First-principles data

When Hg3Bi2S2Cl8 (C2/m) (+1.6% biaxial strain in the (100) plane, other dimensions held) is calculated with HSE06@PBE, the calculated bandgap energy is 3.93 eV. When unstrained Hg3Bi2S2Cl8 (C2/m) is measured, the band gap is 3.26 eV (optical measurement). When niobium tin platinum telluride (NbSn2PtTe8) (#10) is calculated with HSE06+D3(BJ), the calculated bandgap energy is 0.00 eV. When ordered Ga0.4Al0.6As0.8Sb0.2 (#44) is calculated with DFT-HSE06, the calculated bandgap energy is 1.57 eV. We ran DFT-HSE06 on Ga2Al4As3Sb3 (#156) and found that its calculated bandgap energy is 0.58 eV. We ran DFT-HSE06 on AcAuTeO6 (#149) (at the lattice parameters of AcCuTeO6) (remark: doubtful: a missing or small moment may come from starting with too little spin, or none) and found that its calculated bandgap energy is 0.00 eV. We ran DFT-HSE06 on RbNiO6I (P312) (at 6 GPa) and found that its calculated bandgap energy is 3.35 eV. When uranium bismuth oxide (UBi2O6) (#164) is calculated with DFT-PBEsol, the calculated bandgap energy is 1.35 eV. We ran DFT-r2SCAN on the Zr-Ni-Cu compound Zr3Ni2Cu (#65) and found that its calculated bandgap energy is 0.00 eV. We ran DFT-HSE06 on LuGaB2O6 (R-3) and found that its calculated bandgap energy is 6.86 eV. When Ca4P2ClI (R-3m) is calculated with BLYP, the calculated bandgap energy is 1.90 eV. We ran DFT-r2SCAN on Y3PdMg2 (P4/mmm) and found that its calculated bandgap energy is 0.00 eV. We ran r2SCANh on Cu2CdGeSe2Te2 (P1) (P1 order with 67% unlike pairs) and found that its calculated bandgap energy is 0.68 eV.